| Crystal | Space group | Case | Method | Theoretical smallest direct gap [eV] | measured |
|---|---|---|---|---|---|
| T2-MgAl2C2 | P-3m1, trigonal | 4 GPa | DFT (PBE) | 2.954 | - |
| HgF2 | Fm-3m | -2.4% uniaxial strain along [111] | GW (G0W0 from PBE) | 2.579 | - |
| wurtzite BeS | P63mc | - | GW (G0W0 from PBEsol) | 6.598 | - |
| tetragonal SrC2 | - | - | HSE06@PBE | 3.756 | - |
| rutile SnO2 | P42/mnm, tetragonal | (001) in-plane biaxial strain of -3% | HSE06@PBE | 3.043 | unstrained SnO2 (rutile, P42/mnm): band gap 3.6 eV (single crystal) |
| zinc-blende AlAs | F-43m, cubic | (111) in-plane biaxial strain of -0.8% | GW (G0W0 from PBE) | 2.993 | unstrained AlAs (F-43m): smallest direct gap 3.0 eV (approximate) |
| Li3As | P63/mmc, hexagonal | +3% strain along [0001], no Poisson relaxation | RPBE | 1.368 | - |
| SiO2 | Cc, monoclinic | 3 GPa | DFT (LDA) | 5.766 | SiO2 (P42/mnm) at ambient pressure: optical gap 8.75 eV (single crystal, 290 K, optical absorption threshold) |
| NaTlO2 | R-3m, rhombohedral | (0001) in-plane biaxial strain of -2% | PBE0@PBE | 2.644 | - |
| antifluorite Li2Se | - | 4 GPa | HSEsol | 4.764 | - |
| TiSiC2 | P-4m2, tetragonal | (110) in-plane biaxial strain of -2% | revPBE | 0.265 | - |
| ScAuGe | F-43m, cubic | - | LDA (VWN) | 0.756 | - |
| 6H-SiC | P63mc | +3% uniaxial strain along [0001] | PBE0@PBE | 4.742 | unstrained SiC (3C, F-43m): smallest direct gap 6.0 eV (298 K) |
| ordered Sn0.25Si0.75 | P3m1, trigonal | (0001) in-plane biaxial strain of -0.8% | PBE0 | 1.491 | - |
| spinel ZnGa2O4 | - | - | DFT (PBE) | 2.763 | - |
| CaC2 | I4/mmm, tetragonal | - | HSE06@PBE | 3.638 | - |
| Ga2AlP2Sb | I-4m2, tetragonal | at the lattice parameters of Ga2AlP2As | HSE06@PBE | 1.344 | - |
| half-Heusler LiMgAs | - | - | HSE03 | 2.336 | - |
| zinc-blende CdSe | F-43m, cubic | +2.4% (111) biaxial strain, out-of-plane dimension fixed | DFT (PBEsol) | 0.328 | unstrained CdSe (zincblende, F-43m): band gap 1.68 eV (300 K, direct) |
| BSb | F-43m | - | PBE+D3(BJ) | 3.040 | - |
| B2AsSb | P-4m2, tetragonal | 12 GPa | PBEsol+D3(BJ) | 0.732 | - |
| zinc-blende InP | - | - | GW (G0W0 from PBE) | 1.178 | band gap 1.42 eV (zincblende, 0 K) |
| CuScO2 | P63/mmc, hexagonal | at the lattice parameters of CuInO2 | revPBE | 2.362 | unstrained CuScO2 (3-layer polytype, R-3m): optical gap 3.88 eV (powder, UV-vis absorption spectra) |
| Nowotny–Juza LiZnP | - | - | hybrid DFT (HSE06) | 2.604 | - |
| Be2C | Fm-3m, cubic | - | GW (G0W0 from PBE) | 5.285 | - |
| berndtite (SnS2) | P-3m1, trigonal | uniaxial strain ε = -1.5% along [1-100] | GW (G0W0 from PBE) | 2.627 | unstrained SnS2 (CdI2 type, P-3m1): smallest direct gap 2.88 eV (single crystal, forbidden direct transitions, optical absorption) |
| zinc-blende BAs | - | - | DFT (PBE) | 3.266 | smallest direct gap 4.12 eV (298 K, ellipsometry) |
| wurtzite ZnO | P63mc, hexagonal | (0001) in-plane biaxial strain of -0.75% | HSE06@PBE | 2.577 | unstrained ZnO (P63mc): band gap 3.37 eV (300 K) |
| rutile MgF2 | - | 4 GPa | HSE06@PBE | 9.548 | MgF2 (P42/mnm) at ambient pressure: band gap 12.2 eV |
| α-B | R-3m, rhombohedral | (0001) in-plane biaxial strain of -3% | r2SCAN+rVV10 | 1.306 | B (amorphous): smallest direct gap 1.38 eV (film, from spectral dependence of imaginary permittivity, optical constants) |
| CsAu | Pm-3m, cubic | (001) in-plane biaxial strain of +1% | hybrid DFT (HSE06) | 1.537 | - |
| rock-salt SrS | - | - | GW (G0W0 from PBE) | 4.453 | smallest direct gap 4.83 eV (NaCl structure, 2 K, at X) |